DFT results

| compound | space group | case | theory | remark | result | experimental value |
|---|---|---|---|---|---|---|
| Sc2Ge2S5 | - | substitutional Br impurity at the S site (next to 3 Sc) in a sheet, 1 out of 20 | GGA-PBEsol | - | lattice parameter a 3.739 Å; thickness between the outermost atoms 12.26 Å; average bond length at the dopant site (3 nearest neighbors) 2.727 Å; per-atom area change ΔA/A0 0.549 % | - |
| Ga3AsSb2 | Pm | - | GGA-PBEsol | - | lattice parameter a 7.329 Å; b lattice parameter 4.226 Å; cell parameter along the c axis 10.33 Å | - |
| AlBNP | P3m1 | substitutional Zn impurity at the Al site, 1 out of 9 | PBE+D3(BJ) | - | lattice parameter a 3.175 Å; cell parameter along the c axis 6.377 Å; average bond length at the dopant site (3 nearest neighbors) 1.929 Å; volumetric strain based on volume per atom -0.541 % | - |
| linnaeite (tricobalt tetrasulfide) | - | substitutional Mn impurity at the Co site (6-fold site), doped with 8.33% manganese | GGA-PBE | doubtful | lattice parameter a 9.330 Å; average bond length at the dopant site (6 nearest neighbors) 2.326 Å; volumetric strain based on volume per atom 1.207 % | - |
| InGaN2 | R3m | - | GGA-PBEsol | - | lattice parameter a 3.350 Å; cell parameter along the c axis 16.55 Å | - |
| chalcopyrite AGSe | - | - | GGA-PBE | - | lattice parameter a 6.050 Å; cell parameter along the c axis 11.30 Å | a = 5.985, c = 10.9 Å (chalcopyrite, 298 K) |
| PtPd4 | R-3m | - | GGA-PBEsol | - | lattice parameter a 2.743 Å; cell parameter along the c axis 33.68 Å | - |
| ordered Mg0.6Zn0.4O | C2/m | substitutional Al impurity at the Zn site, 1 out of 6 | GGA-PBEsol | - | lattice parameter a 9.976 Å; b lattice parameter 3.006 Å; cell parameter along the c axis 7.351 Å; average bond length at the dopant site (6 nearest neighbors) 1.977 Å; volumetric strain based on volume per atom 0.975 % | - |
| Cd4KP3 | R-3m | (0001) biaxial strain, ε∥ = -3% | GGA-PBEsol | - | lattice parameter a 4.199 Å; cell parameter along the c axis 35.92 Å | unstrained Cd4KP3 (R-3m): a = 4.353, c = 35.381 Å (200 K, diffraction) |
| niobium(V) oxide (Nb2O5) | Pmmn | - | GGA-PBEsol | - | lattice parameter a 3.817 Å; b lattice parameter 12.89 Å; cell parameter along the c axis 3.944 Å; crystal density 4.547 g/cm³; average nearest-neighbour interatomic distance 1.862 Å; minimum interatomic distance 1.791 Å | Nb2O5 (phase not stated): density 4.6 g/cm³ (given as specific gravity) |
| ZnSn2O3 | C2/m | - | r²SCAN | - | lattice parameter a 9.503 Å; b lattice parameter 5.385 Å; cell parameter along the c axis 8.215 Å; crystal density 5.983 g/cm³; average nearest-neighbour interatomic distance 2.107 Å; lattice parameter β (conventional cell) 112.1 ° | - |
| Sc2YN3 | C2/m | substitutional S impurity at the N site (site 1 of 2), 1 out of 15 | GGA-PBE | - | lattice parameter a 5.773 Å; b lattice parameter 9.952 Å; cell parameter along the c axis 3.319 Å; average bond length at the dopant site (6 nearest neighbors) 2.514 Å; volumetric strain based on volume per atom 3.048 % | - |